Calculated properties

Formula  Space group  Functional  Result  experimental value
β-thorium(IV) chloride  -  r2SCAN+rVV10  calculated E_g (direct) 4.20 eV  -
Co3LiO4  C2/m  r2SCAN+U  calculated E_g (direct) 0.71 eV  -
PbMoO4  I41/amd  HSE06  calculated E_g (direct) 3.84 eV  -
MoO6Y2  I41/acd  HSE06  calculated E_g (direct) 4.10 eV; volumetric mass density 5.30 g/cm^3; decomposition energy ΔE_d (compound minus competing phases) 19 meV atom⁻¹  -
As2BIn  I-42d  HSE06  calculated E_g (direct) 1.35 eV  -
Ba2O6SbTa  R3  HSE06  calculated E_g (direct) 3.86 eV  -
B2HfK2O6  R-3m  HSE06  calculated E_g (direct) 5.84 eV; calculated band gap with SOC 5.83 eV  -
B4Cs2O9Si  C2  HSE06  calculated E_g (direct) 6.43 eV  -
AlGeLiO4  R3  HSE06  calculated E_g (direct) 5.99 eV  -
c-sodium tetraselenophosphate  -  HSE06  calculated E_g (direct) 2.16 eV; volumetric mass density 3.50 g/cm^3; decomposition energy ΔE_d (compound minus competing phases) -18 meV atom⁻¹  -
La(HCO2)3 (lanthanum formate)  R3m  HSE06  calculated E_g (direct) 6.14 eV  -
Na2PdCl4  P4/m  r2SCAN  calculated E_g (direct) 1.52 eV  -
H3Li3N2  Pm  HSE06  calculated E_g (direct) 3.50 eV  -
BiLi3Se3  R3c  HSE06  calculated E_g (direct) 3.16 eV  -
KRhTe2  R-3m  HSE06  calculated E_g (direct) 1.35 eV  -
α-bismuth monoiodide  -  HSE06  calculated E_g (direct) 1.17 eV  band gap = 0.17 eV (roughly, a direct gap, at 80 K, by angle-resolved photoemission, on a single crystal)